| crystal | symmetry | case | functional | remark | result | measured |
|---|---|---|---|---|---|---|
| YNiCuZn | R3m, no. 160 | uniaxial [11-20] strain of -2% | SOGGA11 | - | D(E) averaged from about 0.2 eV below to about 0.2 eV above E<sub>F</sub> 0.612 states/eV per atom; ⟨v<sub>F</sub>⟩ 4.965 10⁵ m/s; elastic strain energy 2.406 meV/atom; longitudinal stress in uniaxial tension (+) or compression (−) -1.929 GPa | - |
| Zr<sub>2</sub>NbSb | P4/mmm, no. 123 | - | HSE06 | - | D(E) averaged from about 0.2 eV below to about 0.2 eV above E<sub>F</sub> 0.403 states/eV per atom; ⟨v<sub>F</sub>⟩ 5.518 10⁵ m/s | - |
| Nb<sub>7</sub>Co | Pm-3, no. 200 | - | PBEsol | - | D(E) averaged from about 0.2 eV below to about 0.2 eV above E<sub>F</sub> 1.189 states/eV per atom | - |
| FePd<sub>2</sub>Rh | I-4m2, no. 119 | - | r2SCAN | - | D(E) averaged from about 0.2 eV below to about 0.2 eV above E<sub>F</sub> 0.904 states/eV per atom; ⟨v<sub>F</sub>⟩ 2.939 10⁵ m/s; spin polarisation in the vicinity of the Fermi level -42.56 %; max. atomic spin moment m<sub>s</sub> 3.439 μB | - |
| Pd<sub>6</sub>InGe | Fmmm, no. 69 | - | BEEF-vdW | - | D(E) averaged from about 0.2 eV below to about 0.2 eV above E<sub>F</sub> 0.514 states/eV per atom | - |
| Co<sub>3</sub>Pd<sub>2</sub>Fe<sub>3</sub> | P3m1, no. 156 | - | HSE12s | - | D(E) averaged from about 0.2 eV below to about 0.2 eV above E<sub>F</sub> 0.372 states/eV per atom; spin polarisation in the vicinity of the Fermi level -43.24 %; max. atomic spin moment m<sub>s</sub> 3.488 μB | - |
| Ba3LaCu4 | P4/mmm | - | r2SCAN | - | D(E) averaged from about 0.2 eV below to about 0.2 eV above E<sub>F</sub> 0.910 states/eV per atom | - |
| Ca<sub>2</sub>CuGa<sub>3</sub>Al<sub>4</sub> | P-4m2, no. 115 | - | PBEsol | - | D(E) averaged from about 0.2 eV below to about 0.2 eV above E<sub>F</sub> 0.220 states/eV per atom; arithmetic mean of the Voigt and Reuss shear moduli 28.74 GPa; Young's modulus E in the Hill approximation 75.56 GPa; C<sub>11</sub> 112.7 GPa; C<sub>12</sub> 41.80 GPa; C<sub>13</sub> 39.23 GPa | - |
| IrPb<sub>2</sub> | Fm-3m, no. 225 | lattice fixed to that of IrSn<sub>2</sub> | r2SCAN | - | D(E) averaged from about 0.2 eV below to about 0.2 eV above E<sub>F</sub> 0.348 states/eV per atom; ⟨v<sub>F</sub>⟩ 8.834 10⁵ m/s | - |
| PtW<sub>2</sub>Te<sub>3</sub>Se<sub>3</sub> | R3, no. 146 | - | LAK | - | D(E) averaged from about 0.2 eV below to about 0.2 eV above E<sub>F</sub> 0.632 states/eV per atom | - |
| Co<sub>5</sub>In<sub>2</sub>Ni | R3m, no. 160 | - | HISS | doubtful: the cells may be in different spin or electronic states, so their differences needn't come from the stated change | D(E) averaged from about 0.2 eV below to about 0.2 eV above E<sub>F</sub> 0.161 states/eV per atom; spin polarisation in the vicinity of the Fermi level 14.47 %; max. atomic spin moment m<sub>s</sub> 2.399 μB | - |
| LaCoGe<sub>3</sub> | I4mm, no. 107 | under biaxial strain of -1% in the (001) plane | r2SCAN-L | - | D(E) averaged from about 0.2 eV below to about 0.2 eV above E<sub>F</sub> 0.361 states/eV per atom | - |
| WC-type MoC | - | +2% uniaxial deformation along [1-100], cell otherwise fixed | BEEF-vdW | - | D(E) averaged from about 0.2 eV below to about 0.2 eV above E<sub>F</sub> 0.225 states/eV per atom; ⟨v<sub>F</sub>⟩ 5.387 10⁵ m/s; elastic strain energy 7.777 meV/atom; longitudinal stress in uniaxial tension (+) or compression (−) 11.66 GPa | - |
| TiCoGa2 | Cmcm | - | LDA | - | D(E) averaged from about 0.2 eV below to about 0.2 eV above E<sub>F</sub> 0.566 states/eV per atom | - |
| Sr<sub>2</sub>AuPd<sub>3</sub>Ga<sub>4</sub> | P-4m2, no. 115 | - | PBEsol | - | D(E) averaged from about 0.2 eV below to about 0.2 eV above E<sub>F</sub> 0.539 states/eV per atom | - |
| CoNi | Pmma, no. 51 | pressure: 20 GPa | PBEsol | - | D(E) averaged from about 0.2 eV below to about 0.2 eV above E<sub>F</sub> 0.992 states/eV per atom; ⟨v<sub>F</sub>⟩ 2.710 10⁵ m/s; spin polarisation in the vicinity of the Fermi level -71.22 %; max. atomic spin moment m<sub>s</sub> 1.619 μB; M<sub>orb</sub> for the most magnetic atomic species 0.061 μB | CoNi (alloy, Fm-3m) at ambient pressure: ordered moment = 1.8 μB (for Co, neutron diffuse scattering) |